Computed values

Ca2Fe2SbO8 (#5)
functional: DFT (r2SCAN)
volume: 12.5 Å³ per atom

TiICl2 (#2)
functional: r²SCAN+U
volume: 31.5 Å³ per atom

Ni2CuGa4 (#123)
functional: DFT (r2SCAN)
volume: 13.4 Å³ per atom

MgC2N4H2 (#81)
functional: DFT (PBE)
volume: 17.6 Å³ per atom

Cs2HgBr2Cl2 (I4/mmm)
functional: r²SCAN+rVV10
volume: 35.9 Å³ per atom

U2Pt (#62)
functional: DFT (r2SCAN)
volume: 21.2 Å³ per atom

Y2(PO4)F3 (#11)
functional: DFT (r2SCAN)
volume: 14.8 Å³ per atom

CsNaTe2 (#194)
functional: r²SCAN+rVV10
volume: 43.7 Å³ per atom

Ag2PdO2 (#65)
functional: hybrid DFT (HSE06)
volume: 20.8 Å³ per atom
observed: Ag2PdO2 (Immm): volume 13.56 Å³/atom (diffraction)

Hf2WRe3 (#194)
functional: DFT (PBE)
volume: 17.7 Å³ per atom

InSiI5 (#13)
functional: r²SCAN+rVV10
volume: 49.0 Å³ per atom

Zr3Ti2Ga3 (#193)
functional: DFT (PBE)
volume: 18.8 Å³ per atom
observed: volume 18.94 Å³/atom (diffraction)